Measurements on CdSe (P63mc) find a volume of 28.05 Å³/atom (diffraction). DFT (r2SCAN) predicts that zinc-blende CdSe in F-43m has a mean atomic volume of 29 A^3/atom.

DFT-PBE gives Ge2Sb2Te5 in Cm a mean atomic volume of 32 A^3/atom.

rev-vdW-DF2 gives Nb3Se5S in Cm a mean atomic volume of 22 A^3/atom.

EAM (force field) predicts that TiCu2 in Cmcm (remark: doubtful: it relaxed to a cell whose proportions differ from the given one's by over 8%) has a mean atomic volume of 14 A^3/atom.

MACE-MPA-0+D3(BJ) (machine-learned potential) predicts that Si3GeC2O4 in C2 (remark: doubtful: it relaxed to a cell whose proportions differ from the given one's by over 8%) has a mean atomic volume of 12 A^3/atom.

When InP (F-43m) is measured, the volume is 25.27 Å³/atom (diffraction). DFT-PBE gives rock-salt InP a mean atomic volume of 21 A^3/atom.

DFT-PBEsol predicts that CdMg3S2Se2 in Cmm2 has a mean atomic volume of 25 A^3/atom.

When In2Te5 (C2/c) is measured, the volume is 35.19 Å³/atom (diffraction). PET-OMat-S (machine-learned potential) gives In2Te5 in I4/m a mean atomic volume of 37 A^3/atom.